{"formula": "rhombohedral Au4Br8Li3Na", "sg": "#166", "case": "-1.2% biaxial strain in the (0001) plane", "xc": "DFT-HSE06", "theoretical E_g (direct) [eV]": 4.000, "strain-induced change in total energy [meV/atom]": 0.654, "mean biaxial stress (tension positive) [GPa]": -0.248}
{"formula": "rhombohedral Al3Ga2In2P7", "sg": "#160", "xc": "DFT-HSE06", "theoretical E_g (direct) [eV]": 1.985, "median optical transition energy E_med [eV]": 5.333}
{"formula": "Ca2Ga2O5", "sg": "Ima2", "case": "-2.4% uniaxial strain along [010]", "xc": "HSEsol", "theoretical E_g (direct) [eV]": 3.991, "median optical transition energy E_med [eV]": 10.85}
{"formula": "tetragonal MgSe4Tl2", "sg": "#111", "xc": "DFT-HSE06", "theoretical E_g (direct) [eV]": 1.090, "directional harmonic mean hole mass ⟨1/m_h*⟩⁻¹ [m0]": 0.306}
{"formula": "monoclinic C12H6N2O2S", "sg": "#14", "xc": "HSE06+D3", "theoretical E_g (direct) [eV]": 3.381}
{"formula": "monoclinic S4ScTa", "sg": "#10", "case": "+0.8% biaxial strain in the (100) plane", "xc": "HSE06+D3", "theoretical E_g (direct) [eV]": 0.942, "strain-induced change in total energy [meV/atom]": 1.276, "mean biaxial stress (tension positive) [GPa]": 1.281}
{"formula": "Cs2SiF6", "sg": "Fm-3m", "case": "on the lattice of Cs2RuF6", "xc": "LAK", "theoretical E_g (direct) [eV]": 7.634}
{"formula": "triclinic NaO4Se", "sg": "#2", "xc": "DD-r2SCANH", "theoretical E_g (direct) [eV]": 8.141, "median optical transition energy E_med [eV]": 14.60}
{"formula": "ZrSnSSe3", "sg": "Cm", "case": "+1.6% biaxial strain in the (100) plane", "xc": "HSE06+D3(BJ)", "remark": "doubtful", "theoretical E_g (direct) [eV]": 0.538}
{"formula": "BaZrHf2O7", "sg": "C2", "xc": "DFT-r2SCAN", "theoretical E_g (direct) [eV]": 4.131}
{"formula": "zinc-blende CdSe", "sg": "F-43m", "case": "+2.4% biaxial strain in the (110) plane", "observed": "unstrained CdSe (sphalerite, F-43m): band gap 1.7 eV (300 K, direct)", "xc": "AM05", "theoretical E_g (direct) [eV]": 0.370}
{"formula": "scheelite-type KTcO4", "sg": "I41/a", "case": "+1.6% biaxial strain in the (001) plane, other dimensions held", "xc": "DFT-HSE06", "theoretical E_g (direct) [eV]": 4.820}
{"formula": "monoclinic silicon(IV) sulfide", "sg": "#12", "xc": "DFT-HSE06", "theoretical E_g (direct) [eV]": 1.773}
{"formula": "tetragonal BaLu2O6Sr2", "sg": "#139", "case": "on the lattice of BaSr2Sc2O6", "xc": "DFT-HSE06", "theoretical E_g (direct) [eV]": 4.003}
{"formula": "trigonal Hf2SSe5Sn", "sg": "#156", "case": "+2% biaxial strain in the (0001) plane, other dimensions held", "xc": "rev-vdW-DF2", "theoretical E_g (direct) [eV]": 1.006}
{"formula": "monoclinic CaCl4Ge", "sg": "#12", "case": "on the lattice of CaSnCl4", "xc": "r2SCAN-L", "theoretical E_g (direct) [eV]": 3.255}
{"formula": "monoclinic C6HBr2N3O6", "sg": "#5", "case": "at 3 GPa", "xc": "HSE06+D3(BJ)", "theoretical E_g (direct) [eV]": 3.378}
{"formula": "tetragonal Li5PSe", "sg": "#123", "xc": "r2SCAN0", "theoretical E_g (direct) [eV]": 3.772}
{"formula": "GaAlAs2", "sg": "P3m1", "xc": "DFT (LDA)", "theoretical E_g (direct) [eV]": 0.719}
{"formula": "tetragonal Cd2GaLiS4", "sg": "#82", "case": "+4.5% biaxial strain in the (001) plane", "xc": "DFT-HSE06", "theoretical E_g (direct) [eV]": 2.655, "directional harmonic mean hole mass ⟨1/m_h*⟩⁻¹ [m0]": 0.546, "strain-induced change in total energy [meV/atom]": 16.29, "mean biaxial stress (tension positive) [GPa]": 2.487}
{"formula": "stannite Cu2SiTe4Zn", "case": "+1.5% uniaxial strain along [110]", "observed": "unstrained Cu2SiTe4Zn (stannite, I-42m): band gap 1.47 eV (300 K, direct)", "xc": "DFT (LDA)", "remark": "doubtful: the gap is so narrow that the bands may be crossed or inverted", "theoretical E_g (direct) [eV]": 0.115}
{"formula": "orthorhombic Cl3IO8Rb4", "sg": "#44", "case": "-1% uniaxial strain along [010]", "xc": "DFT-HSE06", "theoretical E_g (direct) [eV]": 3.104}
{"formula": "MgHgZn2S3Se", "sg": "Cm", "xc": "RS-DDH", "theoretical E_g (direct) [eV]": 2.316}
{"formula": "wurtzite boron monophosphide", "sg": "#186", "case": "+2.25% shear strain between [1-100] and [11-20]", "observed": "BP (F-43m): smallest direct gap 4.25 eV (film, photo- and electroreflectance)", "xc": "DFT-HSE06", "theoretical E_g (direct) [eV]": 3.359, "directional harmonic mean hole mass ⟨1/m_h*⟩⁻¹ [m0]": 0.340, "strain-induced change in total energy [meV/atom]": 3.415, "τ_shear [GPa]": 4.219}
{"formula": "monoclinic BaLaO6SrTa", "sg": "#8", "xc": "DFT-HSE06", "theoretical E_g (direct) [eV]": 5.370, "median optical transition energy E_med [eV]": 10.18}
{"formula": "Cu2ZnSnS4", "sg": "Pmn21", "case": "+2.4% biaxial strain in the (010) plane", "xc": "DFT-HSE06", "theoretical E_g (direct) [eV]": 1.308, "strain-induced change in total energy [meV/atom]": 8.718, "mean biaxial stress (tension positive) [GPa]": 2.930}
{"formula": "orthorhombic Hg2MgPb2Te5", "sg": "#44", "xc": "r2SCANh", "theoretical E_g (direct) [eV]": 1.319}
{"formula": "orthorhombic AlNOZn", "sg": "#26", "xc": "LAK", "theoretical E_g (direct) [eV]": 3.213}
{"formula": "Pb5Cd2Se2Te5", "sg": "R3m", "xc": "TPSSh", "theoretical E_g (direct) [eV]": 1.084}
{"formula": "H-type La2Si2O7", "sg": "P-1", "xc": "DFT-HSE06", "theoretical E_g (direct) [eV]": 6.892}
{"formula": "orthorhombic AgSSb", "sg": "#62", "xc": "DFT-HSE06", "theoretical E_g (direct) [eV]": 0.901}
{"formula": "CaGeS2", "sg": "Fd-3m", "xc": "DFT-HSE06", "theoretical E_g (direct) [eV]": 2.764, "median optical transition energy E_med [eV]": 5.167}